First-principles data

crystal & symmetry & system & lab value & functional & result \\
\hline
CaBe$_{2}$P$_{2}$ (calcium beryllium phosphide) & P$\bar{3}$m1 & - & - & DFT (r2SCAN) & r2SCAN electronic dielectric constant 8.60 \\
Hg2SCN & C2/m & - & - & derived from perturbation theory for the dielectric response (r²SCAN) & in-plane birefringence Δn 1.678 \\
Sc$_{2}$SnN (scandium tin nitride) & P6$_{3}$/mmc & - & - & DFT (r2SCAN) & net magnetic moment μ 0.00 μB/atom \\
Bi$_{2}$CdHfO$_{6}$ (bismuth cadmium hafnium oxide) & R3 & compare: mixture & - & BEEF-vdW & BEEF-vdW formation energy -1.855 eV/atom; BEEF-vdW ensemble spread in E$_{form}$ 0.217 eV/atom; spread of ΔE = E − E(competing-phase mixture) 23 meV per atom; ensemble probability of stability against decomposition into its competing phases 18 % \\
PdAl5 & I4/mcm & - & - & DFT (r2SCAN) & intrinsic resistivity at 300 K 16.3 μΩ-cm \\
Li$_{5}$Cu$_{2}$Ge$_{2}$ (lithium copper germanide) & P$\bar{3}$m1 & - & - & DFT (PBE) & ΔH$_{f}$ -0.31 eV/atom \\
TaB (tantalum boride) & Pnma & - & TaB (Cmcm): volume 11.21 Å³/atom (diffraction) & PBEsol, at 300 K with vibrations & vibrationally corrected PBEsol equilibrium volume at 300 K 11.20 A^3/atom \\
Cs$_{2}$Ba$_{2}$SnTe (cesium barium tin telluride) & P2$_{1}$/m & - & - & DFT (r2SCAN) & net magnetic moment μ 0.00 μB/atom \\
Zr2N2Se & P-3m1 & - & - & HSE06+D3 & calculated direct gap E$_{g}$^dir 2.51 eV; density 6.55 g cm⁻³; formation energy ΔE$_{cp}$ relative to the most competing phases 17 meV per atom \\
PbSb$_{2}$Se$_{2}$S$_{2}$ & R$\bar{3}$m & - & - & r²SCAN+rVV10, averaged at 300 K & mean hole effective mass m$_{h}$* 0.25 m_e \\
Li2BaPd2 & P4/mmm & - & - & DFT (r2SCAN) & intrinsic resistivity at 300 K 13.2 μΩ-cm \\
intermetallic Cu$_{3}$Tl$_{2}$Ga$_{10}$ & I4/mmm & - & - & r²SCAN with the coupling to phonons & r2SCAN Sommerfeld coefficient 19.00 mJ/(mol K²) \\